Computed values

At the r2SCAN+U level, FeSbF6 (R-3) shows a volume of 14.9 Å³ per atom. At the r2SCAN+rVV10 level, dicopper tin trisulfide (C222) shows a volume of 19.7 Å³ per atom. When Cu2SnS3 (Cc) is measured, the volume is 20.11 Å³/atom (diffraction). According to r2SCAN, LiNiB (P2_1/c) has a volume of 10.5 Å³ per atom. At the r2SCAN level, Sr3In11 (Immm) shows a volume of 28.4 Å³ per atom. Measurements on it find a volume of 28.10 Å³/atom (170 K, diffraction). According to r2SCAN, CuZn (Cmmm) has a volume of 12.4 Å³ per atom. In experiments on CuZn (Pm-3m), the volume is 12.77 Å³/atom (diffraction). At the r2SCANh level, InRhS3 (R-3) shows a volume of 19.1 Å³ per atom. At the r2SCAN level, LiCa2Ag (Fm-3m) shows a volume of 27.2 Å³ per atom. According to r2SCAN+rVV10, Tl2Cd3Te4 (Ibam) has a volume of 33.4 Å³ per atom. At the r2SCAN level, Rb3CuC4 (I-4m2) shows a volume of 26.5 Å³ per atom. At the r2SCAN+U level, nickel ferrite (P-1) shows a volume of 10.4 Å³ per atom. According to r2SCAN+U, NiReF6 (R-3) has a volume of 12.5 Å³ per atom. At the r2SCAN level, FeGe2Se5 (C222_1) shows a volume of 26.0 Å³ per atom. At the r2SCAN level, CoNi2B2 (C2/m) shows a volume of 8.3 Å³ per atom. According to r2SCAN, BaMn2Ni2As3 (Cmc2_1) has a volume of 19.1 Å³ per atom. According to PBE, Y5C8Cl2 (C2/m) has a volume of 17.3 Å³ per atom. At the r2SCAN level, Ba2Co4Ge3As (Amm2) shows a volume of 20.3 Å³ per atom.